Simulation summary

HSE12s gives W3VCN (Imm2, no. 44) (biaxially strained by -1.5% in the (010) plane) a computed band gap Eg of 0.00 eV.
HSEsol+SOC predicts that TaZn3 (P4/mmm, no. 123) has a computed band gap Eg of 0.00 eV.
HSEsol predicts that Ti3MoS2Se6 (Pmm2, no. 25) has a computed band gap Eg of 0.00 eV.
r2SCAN+rVV10 predicts that AcCuSeO6 (P312, no. 149) has a computed band gap Eg of 1.05 eV.
r²SCAN predicts that MgPd2O3 (C2/m) (on the lattice of MgNi2O3) has a computed band gap Eg of 0.00 eV.
LDA predicts that Li3RhO4 (Cmmm) (+2% biaxial strain in the (010) plane, other dimensions held) has a computed band gap Eg of 0.28 eV.
GW (G0W0 from HSE06) gives CaTiO3 (R3c, no. 161) a computed band gap Eg of 4.99 eV. Experiment gives CaTiO3 (Pnma) a band gap of 3.5 eV (powder).
vdW-DF3-opt2 gives Na2HfWO6 (R-3, no. 148) a computed band gap Eg of 2.49 eV.
r²SCAN gives Hg2MgSe2Te (I-4m2, no. 119) a computed band gap Eg of 0.25 eV.
WC gives BiSbV2O8 (P2, no. 3) a computed band gap Eg of 2.44 eV.
HSE06+D3 predicts that Hf2SnSe6 (P-3m1, no. 164) ((0001) biaxial strain, ε∥ = +1.5%, ε⊥ = 0) has a computed band gap Eg of 1.32 eV.
r²SCAN gives Sc4AsS3 (I4/mmm, no. 139) a computed band gap Eg of 0.00 eV.
SG4 predicts that Ga2Al2As3Sb (C2) has a computed band gap Eg of 0.73 eV.
HSE12s gives V2Co3Al (P4/mmm, no. 123) a computed band gap Eg of 0.00 eV.
PBEsol gives GaS (Pnnm, no. 58) a computed band gap Eg of 1.86 eV. Measurements on GaS (P63/mmc) find a band gap of 2.55 eV (derivative of transmittance and reflectance spectra).
HISS predicts that SbSO (I4/mmm, no. 139) (under uniaxial strain of +1% in the [110] direction) (remark: doubtful) has a computed band gap Eg of 0.60 eV.